Formula & Space group & Case & Method & Remark & Result & measured \\
\hline
Mg1 O2 Sn1 & Pmn2$_{1}$, No. 31 & - & HSE06 & - & computed E$_{g}$ 1.69 eV & - \\
YInGa2N4 & Pmmm & - & PBEsol & doubtful & mean density of states in a window of roughly ±0.2 eV centred on E$_{F}$ 0.127 states/eV per atom & - \\
Cd5 Hg1 S6 & Cm, No. 8 & - & PBE0@PBE & - & computed direct band gap 2.419 eV & - \\
HfO2 & Pca21 & - & SevenNet-0 (machine-learned potential) & - & Hill-averaged shear modulus G$_{H}$ 101.2 GPa; polycrystalline Young's modulus (Hill) 259.9 GPa; Poisson's ratio (Hill) 0.284; polycrystalline P-wave velocity 5.689 km/s; isotropic aggregate V$_{S}$ 3.124 km/s; θ$_{D}$ from the mean sound velocity 462.9 K & HfO2 (P21/c): shear modulus = 109.2 GPa (powder, sonic resonance at room temperature), Debye temperature = 484 K (polycrystal, from elastic constants, from sonic-resonance elastic moduli); HfO2 (monoclinic, P21/c): Young's modulus = 240 GPa (298 K); HfO2 (phase not stated): Poisson's ratio = 0.25 (bulk value) \\
Cd2 N4 Si1 Sn1 & Pc, No. 7 & - & r²SCAN+rVV10 & doubtful & hole conductivity effective mass (directional harmonic mean) 0.518 m_e & - \\
Cl1 Cr2 Sb1 & R$\bar{3}$m, No. 166 & - & PBEsol & - & volumetric mass density 5.388 g cm⁻³; ⟨d$_{NN}$⟩ 2.714 Å; unit cell dimension a 3.773 Å; cell length c 19.59 Å; average nearest-neighbor distance at the 6-coordinate Cr site 2.722 Å & - \\
CaF2-type CoSi$_{2}$ & - & uniaxial strain ∥ [111]: +1% & GFN1-xTB (tight binding) & - & E$_{strained}$ − E$_{unstrained}$ 0.597 meV/atom; uniaxial stress (tension positive) 1.377 GPa & - \\
SnCO4 & I-4 & -2.4% biaxial strain in the (001) plane & GW (G₀W₀@PBE) & - & computed E$_{g}$ 4.63 eV & - \\
B1 Cr4 Ni2 & Fd$\bar{3}$m, No. 227 & - & PBE & - & computed band gap on the k-point mesh, which may exceed the true gap (0 if below 0.1 eV) 0.00 eV & - \\
HfMoN2 & P-6m2 & - & MACE-MPA-0 (machine-learned potential) & - & Hill-averaged shear modulus G$_{H}$ 125.4 GPa; polycrystalline Young's modulus (Hill) 327.3 GPa; c$_{11}$ 432.1 GPa; c$_{12}$ 180.4 GPa; c$_{13}$ 178.2 GPa; c$_{33}$ 611.1 GPa & - \\
O2 S1 Sn1 Sr1 & P4/mmm, No. 123 & - & SevenNet-0 (machine-learned potential) & - & formation enthalpy -1.63 eV per atom & - \\
Ge1 Hf2 O8 Zr1 & Cmmm, No. 65 & - & PBEsol & - & formation enthalpy -3.05 eV per atom & - \\
Al1 La2 O6 Sc1 & C2/m, No. 12 & - & r2SCAN & - & electron effective mass 0.90 m_e & - \\
Mo3 S4 Te4 W1 & P3m1, No. 156 & uniaxial [11$\bar{2}$0] strain of -2.25%, laterally clamped & PW91 & - & computed E$_{g}$ 0.00 eV & - \\
In8 S1 Se3 Te4 & P3m1, No. 156 & - & r²SCAN+D3(BJ) & - & electron effective mass 0.11 m_e & - \\
C1 Cr2 Mo1 N3 Ta1 & P3m1, No. 156 & - & SevenNet-l3i5 (machine-learned potential) & - & softest optical mode frequency at q = 0 (negative if unstable) 36.63 cm-1 & - \\